DFT results

[HSE06@PBE] InGaAlN3 (space group Cm): computed band gap = 2.43 eV
[r2SCAN+D3(BJ)] α-AgF2 (space group Pbca), sheet, 4 layers: computed band gap = 0.00 eV; vs experiment: bulk AgF2 (alpha-AgF2, Pbca): band gap 2.2 eV (ceramic, spectroscopic ellipsometry)
[HSE06@PBE] SnGeSe2 (space group P21/m), sheet, 2 layers: computed band gap = 1.08 eV
[PBEsol] Ta2NbSi6 (space group C222), (001) surface, 6.6 Å film: computed band gap = 0.00 eV